tetragonal SnGa2MgP4 in No. 82 by r2SCAN => volume 22.5 Å³ per atom
IrTe2 in Pa-3 by r2SCAN+rVV10 => volume 22.6 Å³ per atom; vs measured: IrTe2 (C2): volume 23.77 Å³/atom (100 K, diffraction)
tetragonal IrLi2B2 in No. 127 by r2SCAN => volume 10.7 Å³ per atom
SrZrO3 in R-3 by r2SCAN => volume 15.0 Å³ per atom; vs measured: SrZrO3 (Pnma): volume 13.79 Å³/atom (diffraction)
cubic In30MnSiAs32 in No. 215 by r2SCAN+rVV10 => volume 27.8 Å³ per atom
In2AsSe in P4/mmm by r2SCAN => volume 23.7 Å³ per atom
orthorhombic Al2Mo2LiB2 in No. 65 by r2SCAN => volume 12.1 Å³ per atom
triclinic TaAuCu15Gd7O32 in No. 1 by r2SCAN+U => volume 11.1 Å³ per atom
orthorhombic SnCuNaTeSe in No. 62 by r2SCAN => volume 25.5 Å³ per atom
trigonal Pt2BiTe3 in No. 164 by r2SCAN => volume 26.0 Å³ per atom
tetragonal Sn2Co in No. 140 by r2SCAN => volume 18.2 Å³ per atom; vs measured: volume 18.42 Å³/atom (diffraction)
trigonal Sc5O4N2 in No. 164 by r2SCAN => volume 11.4 Å³ per atom